## monoclinic Ni2GeSi [P2_1/m], at 7.5 gigapascals
MS2 results
density of electronic states g(E) within roughly 0.2 eV on either side of the Fermi level: 0.260 states/eV per atom

## 6H-SiC [P63mc]
HSE06@PBE results
calculated direct band gap: 4.159 eV
experiment: SiC (3C, F-43m): smallest direct gap 6.0 eV (298 K)

## Mo6SbSe8 [R-3]
GFN1-xTB (tight binding) results
density of electronic states g(E) within roughly 0.4 eV on either side of the Fermi level: 0.602 states/eV per atom
G_Hill: 29.26 GPa
Hill Young's modulus E_H: 75.32 GPa
elastic stiffness c11: 90.49 GPa
elastic stiffness c12: 36.50 GPa
elastic stiffness c13: 31.25 GPa

## tetragonal ZnGaAlSe4 [I-4]
PET-OMat-S+D3(BJ) (machine-learned potential) results
volume per atom: 24 Å³ per atom

## orthorhombic ZnGaAlO4 [Imma], under biaxial strain of +1.2% in the (001) plane
DFT-PBEsol results
E(ε) − E(0): 2.061 meV per atom
average in-plane stress (tensile positive): 2.932 GPa

## Ca4AsSbO [I4mm]
MACE-MPA-0 (machine-learned potential) results
formation energy: -1.7 eV per atom

## tetragonal Pb2ZrTiO6 [P4/mmm]
PBE+U results
calculated band gap E_g: 2.2 eV

## CoBrCl, sheet, under an in-plane biaxial strain of +1.5%
HSEsol results
calculated band gap E_g: 3.2 eV

## orthorhombic YAlO3 [Pnma]
DFT-PBE results
remark: without LO-TO splitting
ω_max(Γ): 695 cm⁻¹

## orthorhombic HfZr4N5 [Immm]
DFT-PBEsol results
calculated band gap E_g: 0.0 eV

## Mn3Al [I4/mmm]
DFT-PBE results
density of electronic states g(E) within roughly 0.2 eV on either side of the Fermi level: 0.948 states/eV per atom
⟨v_F⟩: 2.591 10⁵ m/s
spin polarisation near the Fermi level: -48.80 %
largest local magnetic moment (spin contribution): 2.473 Bohr magnetons

## In2Ga3ScN6 [P3m1]
DFT-PBEsol results
volume per atom: 13 Å³ per atom

## tetragonal Sr2MgSn2O7 [P-42_1m]
rigid-ion Morse (force field) results
remark: without LO-TO splitting
ω_max(Γ): 817 cm⁻¹

## hexagonal TaNb4N5 [P-6m2], +1.5% (0001) biaxial strain, out-of-plane dimension fixed
PW91 results
calculated band gap E_g: 0.0 eV

## trigonal MgZn2S2Se [P3m1]
DFT-PBE results
elastic stiffness c13: 36.06 GPa
elastic stiffness c33: 110.2 GPa
elastic stiffness c44: 19.97 GPa

## trigonal Ga2AlAs3 [P3m1], under biaxial strain of +3% in the (0001) plane
PBE0 results
calculated direct band gap: 1.505 eV

## cubic EuB6 [Pm-3m]
DFT-PBEsol results
lattice parameter a: 4.127 Å
density ρ: 5.124 g/cm³
mean nearest-neighbour (NN) spacing: 1.853 Å
experiment: a = 4.186 Å (X-ray diffraction), density 4.91 g/cm³ (cubic, 298 K)

## hexagonal Mn2NAs [P-6m2]
SevenNet-l3i5 (machine-learned potential) results
bulk modulus K: 277 GPa

## trigonal NaS2 [P-3m1]
PBE+D3(BJ) results
formation energy: 0.1 eV per atom
experiment: NaS2 (I-42d): formation enthalpy -210 kJ/mol (powder, 298.15 K, experimental value quoted from the National Bureau of Standards tables)

## hexagonal ScTlS2 [P6_3/mmc]
optB88-vdW results
calculated band gap E_g: 0.9 eV
experiment: band gap 1.51 eV (optical)

## trigonal Ga2CO [P3m1], at 10 gigapascals
DFT-PBE results
ΔV/V_0: -6.581 %

## monoclinic PtNi3Ge2Si2 [Pm]
DFT-PBE results
remark: doubtful: it includes the strain energy of another functional's geometry
formation energy: -0.4 eV per atom

## chalcopyrite AgInSe2 [I-42d], under biaxial strain of -2% in the (001) plane
DFT (LDA) results
calculated band gap E_g: 0.0 eV
experiment: unstrained AgInSe2 (chalcopyrite, I-42d): band gap 1.2 eV (298 K)

## hexagonal AgCu2Al [P-6m2]
DFT (LDA) results
⟨v_F⟩: 9.578 10⁵ m/s